Simulation summary

When the (11-20) surface plane of hexagonal TaFeGe in #186 (8.1 Å film) is calculated with DFT-r2SCAN, the work function is 4.49 eV.
When the (110) surface of Rh2NiAl in Fm-3m (6.2 Å film) is calculated with HISS, the work function is 4.66 eV.
We ran r2SCAN+SOC on the (11-20) surface plane of rhombohedral BaSr2Mg2In2 in #166 (7.8 Å film) and found that its work function is 2.98 eV.
We ran DFT-HSE06 on the (100) surface plane of orthorhombic MoCoP in #62 (5.7 Å film) and found that its work function is 5.00 eV.
When the (110) surface plane of tetragonal Zr2Ti2CrN5 in #139 (6.6 Å film) is calculated with DFT-HSE06, the work function is 2.59 eV.
When the (100) surface of IrGe in Pnma (8.3 Å film) is calculated with DFT-HSE06, the work function is 4.87 eV.
We ran HISS on the (001) surface of La2HfZrPt2 in Ibam (9.3 Å film) and found that its work function is 3.00 eV.
We ran WC on the (001) surface plane of tetragonal InSn2 in #139 (7.4 Å film) and found that its work function is 3.88 eV.
We ran DFT-PBEsol on the (101) surface plane of tetragonal SrNi4Ga2 in #140 (13.1 Å film) and found that its work function is 3.52 eV.
When the (100) surface plane of monoclinic V2GeO6 in #12 (20.6 Å film) is calculated with vdW-DF2, the work function is 6.33 eV.
When the (110) surface plane of cubic MgRhCoSi in #216 (8.2 Å film) is calculated with DFT-PBEsol, the work function is 4.37 eV.
We ran DFT-HSE06 on a (110)-oriented film of BaCaZn (about 11 Å thick, with Sr for the outermost Ba) and found that its work function is 2.81 eV.
We ran DFT-HSE06 on the (100) surface of Ta10W in C2/m (11.7 Å film) and found that its work function is 3.57 eV.
We ran DFT-r2SCAN on the (10-10) surface plane of hexagonal Sr2NiCu in #194 (3.6 Å film) and found that its work function is 3.21 eV.
When the (100) surface of MgSnP in P4/nmm (17.5 Å film) is calculated with DFT-HSE06 (remark: doubtful), the work function is 3.88 eV.
We ran DFT-r2SCAN on a (0001)-oriented film of Mn2Ga2Sn (about 15 Å thick (on the ordered crystal's own axes), with Pb for the outermost Ga) and found that its work function is 3.97 eV.
We ran DFT-HSE06 on the (11-20) surface plane of rhombohedral Ag4Al3 in #160 (7.3 Å film) and found that its work function is 4.24 eV.
We ran DFT-PBEsol on the (010) surface of Hf4O in Fdd2 (13.9 Å film) and found that its work function is 3.49 eV.
When the (110) surface plane of tetragonal TaWMoSi6 in #107 (4.5 Å film) is calculated with rev-vdW-DF2, the work function is 4.76 eV.
We ran TM on the (110) surface plane of cubic FeSi2 in #225 (7.6 Å film) and found that its work function is 4.82 eV. In experiments on FeSi2 (Cmce), the work function is 4.7 eV (film, ultraviolet photoelectron spectroscopy).
We ran HSE06+D3(BJ) on a nanosheet of orthorhombic VSe5 in #63 (2 layers) and found that its work function is 4.42 eV.
We ran DFT-r2SCAN on the (110) surface of TiNbMoAl in P4mm (9.2 Å film) and found that its work function is 4.69 eV.
When the (11-20) surface plane of trigonal Ni2In3 in #164 (8.7 Å film) is calculated with DFT-PBEsol, the work function is 4.43 eV.
We ran DFT-HSE06 on the (110) surface plane of tetragonal Ir3Rh2 in #139 (3.8 Å film) and found that its work function is 5.57 eV.